Computed values

Within r2SCAN, D019 GaFe3 is found to have a density of states within about 0.4 eV of the Fermi level of 0.562 states/eV per atom, a spin polarisation near the Fermi level of -41.09 % and a largest spin moment on one atom of 2.494 μB. When GaFe3 (Fm-3m) is measured, the ordered moment is 2.5 μB (for Fe).